First-principles data

When tetragonal BaSe3 (P-421m) (under uniaxial strain of +1.5% in the [100] direction) is calculated with GLLB-SC, the computed minimum direct band gap is 1.931 eV. Experiment gives unstrained BaSe3 (P-421m) a smallest direct gap of 1.7 eV (powder, optical absorption edge).
When rhombohedral LiHTa2O6 (R3) is calculated with DFT-PBE, the computed minimum direct band gap is 3.666 eV.
When an isolated sheet of Hf2SnS3Se3 (isotropic in-plane strain of -3%) is calculated with DFT-PBEsol, the computed minimum direct band gap is 0.701 eV.
We ran HSEsol on trigonal In2Ge2O5 (P-3m1) and found that its computed minimum direct band gap is 1.147 eV.
We ran HSE06@PBE on trigonal Bi5SbSe2Te7 (P3m1) (-0.5% (0001) biaxial strain) and found that its computed minimum direct band gap is 0.361 eV.
We ran HSE06@PBE on HfSi3C4 (P3m1) (at 15 GPa) and found that its computed minimum direct band gap is 2.084 eV.
When monoclinic Ga5PAs3Sb (Cm) is calculated with DFT-HSE06, the computed minimum direct band gap is 1.258 eV.
When monoclinic AuGaCl4 (C2/m) is calculated with GW (G0W0@PBEsol), the computed minimum direct band gap is 2.901 eV.